Crystal  Symmetry  Case  Functional  Remark  Result  measured
alpha-PbO2-type tin dioxide  No. 60  under biaxial strain of -4.5% in the (100) plane  rigid-ion Morse (force field)  -  volume 11.3 Å³ per atom  unstrained SnO2 (P42/mnm): volume = 11.97 Å³/atom (diffraction)
trigonal Zr2SnS6  No. 164  under biaxial strain of -2.4% in the (0001) plane  r2SCAN meta-GGA  -  calculated smallest direct gap 1.802 eV  -
tetragonal HZO  No. 115  under biaxial strain of +2.4% in the (001) plane  GGA-PBEsol  -  strain normal to the (001) plane -0.893 %  -
orthorhombic YZnAl  No. 44  -  PET-MAD-S 1.6 (machine-learned potential)  -  lowest optical phonon at the zone centre (negative if imaginary) 75.67 cm⁻¹  -
thortveitite-type indium disilicate  -  under biaxial strain of -3% in the (010) plane  AK13  doubtful  hole mass (harmonic mean over directions) 2.996 m_e  -
1T-PdSe2  P-3m1  +1.2% uniaxial strain along [0001]  DFT-LDA  -  density of states within about 0.2 eV of the Fermi level 0.406 states/eV per atom; mean Fermi velocity 5.782 10⁵ m/s; energy relative to the unstrained cell 0.532 meV/atom; uniaxial stress, positive in tension 0.765 GPa  -
monoclinic Sn3ZrSSe7  No. 8  -  r2SCAN+rVV10  -  bulk modulus 32 GPa  -
IrNi7  Fm-3m  -  GGA-PBEsol  -  bulk modulus 242 GPa  -